First-principles data

| Formula | Symmetry | System | experimental value | Theory | Remark | Result |
|---|---|---|---|---|---|---|
| Fe3Si | Fm-3m | - | - | PBEsol+DMFT | - | highest long-lived on-site d-electron moment in the paramagnetic (PM) phase 2.359 Bohr magnetons; largest instantaneous d-shell magnetic moment 2.621 Bohr magnetons |
| Ag4TiTeS3 | Cm | - | - | DFT-r2SCAN | - | mean atomic volume 23.7 Å³/atom |
| TaSe2 | R-3m | -2.25% uniaxial strain along [11-20] | - | HSE06+D3(BJ) | - | lowest zone-centre optic mode frequency (negative when imaginary) 162.8 cm-1 |
| CaIrAs | P-6m2 | - | - | SevenNet-l3i5 (machine-learned potential) | - | formation energy per atom -0.69 eV/atom |
| AlB2N3 | Imm2 | - | - | DFT-HSE06 | - | computed energy band gap 4.43 eV |
| Mn2B2Si | Cmmm | -2.4% biaxial strain in the (001) plane, other dimensions held | - | DFT (LDA) | - | density of states within about 0.2 eV of the Fermi energy 0.502 states/eV per atom |
| Si4CGe3 | Amm2 | at 9 GPa | - | DFT-PBEsol | - | density of states within about 0.2 eV of the Fermi energy 0.095 states/eV per atom |
| Li3ClBr2 | Imm2 | - | - | PET-OMAD-S (machine-learned potential) | - | mean atomic volume 22.9 Å³/atom |
| chalcopyrite AgInSe2 | I-42d | - | volume 27.27 Å³/atom (diffraction) | SevenNet-l3i5 (machine-learned potential) | - | mean atomic volume 29.0 Å³/atom |
| Al3NPAs | Imm2 | -1% biaxial strain in the (001) plane | - | revTPSS | - | mean atomic volume 17.0 Å³/atom |
| AuO2F6 | P-1 | at 4 GPa | - | r2SCAN+D3(BJ) | without LO-TO splitting | highest-frequency Γ mode without LO–TO splitting 1830 cm-1 |
| Cu-Ag compound Cu3Ag | I4/mmm | on the lattice of Cu3In | - | DFT-PBEsol | - | lowest zone-centre optic mode frequency (negative when imaginary) 107.5 cm-1; phonon-limited basal-plane resistivity at 300 K 2.699 μΩ·cm; phonon resistivity ρ_ph parallel to c at T = 300 K 2.556 μΩ·cm; EPC constant λ 0.174; electron mean free path at 300 K 29.41 nm |
| tin silicide (SnSi3) | P-4m2 | - | - | DFT (LDA) | - | mean atomic volume 23.0 Å³/atom |
| Zr2SiGeO8 | I-4m2 | +2% biaxial strain in the (110) plane, other dimensions held | - | DFT-r2SCAN | - | lowest zone-centre optic mode frequency (negative when imaginary) 151.2 cm-1; mean electronic dielectric constant ε_∞ 4.066; zero-frequency electronic refractive index (directional average) 2.016 |
| Ga3P2As | P6_3mc | - | - | PET-MAD-S 1.6+D3(BJ) (machine-learned potential) | - | mean atomic volume 20.7 Å³/atom |
| cesium indium selenide (CsInSe2) | C2/c | - | - | GW (G₀W₀@HSE06) | - | computed lowest direct bandgap 3.746 eV |